DFT results

CoIrF6 [P-3] by PET-OMat-S (machine-learned potential) => transverse speed of sound in a polycrystal 2.079 km/s, elastic Debye temperature 290.1 K
ordered HfRhGa0.5Al0.5 [P-6m2] by HSE06 hybrid DFT (remark: without LO-TO splitting) => top optical phonon 350 cm-1
Ni4AgPdSn8 intermetallic [C2/m], under biaxial strain of -3% in the (001) plane by vdW-DF-cx => density of states within about 0.4 eV of the Fermi level 0.355 states/eV per atom
L12 UIn3 by DFT (PBEsol) (remark: not the ground state) => net moment 0.63 μB/atom
barium lead tin oxide Ba2PbSn2O7 [I4/mmm], at 10 GPa by HSE06 hybrid DFT => lattice constant a 4.030 Å, lattice constant c 20.92 Å, density 8.125 g/cm³, mean distance to the nearest neighbour 2.170 Å, mean distance from the Pb site to its 12 nearest neighbours 2.828 Å
tungsten molybdenum sulfide WMo2S6, 2D sheet, +3% in-plane biaxial strain by r2SCAN meta-GGA => mean electron mass 0.33 m_e
La4Zn2Ga intermetallic [R-3m] by r2SCAN meta-GGA => density 6.201 g/cm³, mean distance to the nearest neighbour 3.170 Å, lattice constant a 5.256 Å, lattice constant c 25.39 Å, mean distance from the Ga site to its 14 nearest neighbours 3.432 Å
sodium lithium zinc telluride NaLiZnTe2 [I-4m2] by r2SCAN meta-GGA => hole mass (harmonic mean over directions) 0.548 m_e
In3Al2N4As [Imm2], under biaxial strain of +0.8% in the (001) plane by r2SCAN meta-GGA => volume 15.5 Å³/atom
chromium gallium selenide CrGaSe3 [P21/m], nonmagnetic calculation by rev-vdW-DF2 => volume 20.2 Å³/atom; vs lab value: CrGaSe3 (Pnma): volume = 23.41 Å³/atom (diffraction)
Co2Ag3Al3 intermetallic [P4/mmm] by vdW-DF-cx => net moment 0.09 μB/atom
scandium bismuth ruthenium oxide ScBi3Ru2O9 [C2/m], at 15 GPa by DFT (PBEsol) (remark: doubtful) => volume 11.7 Å³/atom
Si2H8NO2P [P21/c] by r2SCAN+D3(BJ)-ATM => lowest optical phonon at the zone centre (negative if imaginary) 35.91 cm⁻¹, mean electronic relative permittivity 2.803, long-wavelength refractive index (mean over directions) 1.674
calcium scandium oxide CaSc2O4 [Pnma], at 10 GPa by rigid-ion Morse (force field) => volume 11.3 Å³/atom; vs lab value: CaSc2O4 (Pnma) at ambient pressure: volume = 11.80 Å³/atom (diffraction)
Mo2ZnN [P63/mmc] by r2SCAN meta-GGA => density of states within about 0.2 eV of the Fermi level 0.357 states/eV per atom, shear modulus (Hill average) 91.01 GPa, Young's modulus (Hill average) 241.8 GPa, elastic constant C11 337.0 GPa, elastic constant C12 234.0 GPa, elastic constant C13 142.1 GPa
ordered CdS0.25Se0.25Te0.5 [Fmm2] by Stillinger-Weber (force field) => volume 29.9 Å³/atom
ordered PtNiGe0.5Si1.5 [Pm] by DFT-LDA => density of states within about 0.2 eV of the Fermi level 0.257 states/eV per atom
ZrTiGe [P-62m], at 5 GPa by DFT (PBEsol) => density of states within about 0.2 eV of the Fermi level 0.642 states/eV per atom
ordered Mg0.5Cd0.5Y3In2 [P4/mmm] by r2SCAN meta-GGA => density of states within about 0.4 eV of the Fermi level 0.595 states/eV per atom, shear modulus (Hill average) 31.32 GPa, Young's modulus (Hill average) 79.93 GPa, elastic constant C11 79.45 GPa, elastic constant C12 47.80 GPa, elastic constant C13 50.70 GPa
Ta2V2CrRh intermetallic [Pm] by r2SCAN meta-GGA => volume 14.6 Å³/atom
Li2RaGeSe4 [I-42m], uniaxial [100] strain of -2.4% by SOGGA => mean electron mass 0.37 m_e
MoPt2-type VNi2, under biaxial strain of +1.2% in the (001) plane by r2SCAN meta-GGA => calculated band gap 0.00 eV
RuAl3 [P63/mmc] by HSE03 => density of states within about 0.2 eV of the Fermi level 0.221 states/eV per atom
zirconium platinum phosphide Zr3Pt4P4 [I-42m] by r2SCAN+D3(BJ) (remark: without LO-TO splitting) => top optical phonon 333 cm-1
CoGa2 [Fddd] by MACE-MPA-0 (machine-learned potential) => energy of formation -0.27 eV/atom
C9H6AuClN3PS3 [P-1] by HSE06+D3 => calculated smallest direct gap 4.222 eV, hole mass (harmonic mean over directions) 2.835 m_e
SrPt2Zn3 intermetallic [Cmcm] by vdW-DF-C09 => density of states within about 0.4 eV of the Fermi level 0.382 states/eV per atom
LaYO2Te [I4mm], -1.6% biaxial strain in the (001) plane by BLYP => mean electron mass 5.16 m_e
yttrium scandium gold silicide YScAu2Si2 [P3m1], at 4 GPa by r2SCAN meta-GGA => lattice constant a 4.253 Å, lattice constant c 7.048 Å, density 8.783 g/cm³, mean distance to the nearest neighbour 2.627 Å, shortest distance from Y to its first shell of neighbours 2.913 Å, longest distance from Y to its first shell of neighbours 3.533 Å
ytterbium scandium rhodium telluride YbScRh2Te2 [P-4m2], (001) in-plane biaxial strain of +1%, no out-of-plane cell relaxation by r2SCAN meta-GGA (remark: doubtful: two programs disagree under PBEsol) => density of states within about 0.2 eV of the Fermi level 0.547 states/eV per atom, energy relative to the unstrained cell 2.906 meV/atom
chalcopyrite CuGaSe2 [I-42d], -0.8% biaxial strain in the (110) plane by DFT (PBEsol) => volume 21.5 Å³/atom; vs lab value: unstrained CuGaSe2 (I-42d): volume = 21.76 Å³/atom (293 K, diffraction)
Fe2WCSn [P4/mmm], under biaxial strain of -1% in the (001) plane by DFT (PBEsol) (remark: doubtful) => magnetocrystalline anisotropy (positive for an easy axis) 0.236 meV/atom, magnetocrystalline anisotropy per volume (positive for an easy axis) 3.034 MJ/m³